Computed values

Sr2AgSbO6 in I4/m, tetragonal by HSE06 => atomic volume 13.4 A^3/atom
Ca3Zn5Ru2O12 in R32, rhombohedral by PBEsol (remark: doubtful) => density of states N(E) averaged over approximately E_F ± 0.4 eV 0.325 states/eV per atom
MgCu3Ga2(10-10) surface in P6_3/mmc, hexagonal, 10.8 Å thick layer by WC => work function 4.52 eV
beta-TaNO in P21/c by HSE06 => computed direct gap E_g,dir 3.363 eV [experimental value: smallest direct gap = 2.67 eV (powder, optical)]
Cs3CoH6 in Fm-3m, (110) surface, 9.3 Å film by HSE06 => EA 1.42 eV
Nb2CrRuN2(110) surface in P4mm, tetragonal, 4.3 Å thick layer by MACE-MPA-0 (machine-learned potential) => specific surface energy 1.83 J m-2
Ca3Ga2Ge2 in Immm by r2SCAN+SOC => density of states N(E) averaged over approximately E_F ± 0.4 eV 0.252 states/eV per atom
InAl2As3 in P3m1, trigonal, neutral Al vacancy defect (Vac_Al) (site 4 of 4), 36-atom simulation cell by r2SCAN (remark: doubtful: the moment doesn't fit the electron count, so bands are partly filled on this k-mesh) => total magnetic moment per cell 0.876 Bohr magnetons, largest on-site spin moment 0.087 Bohr magnetons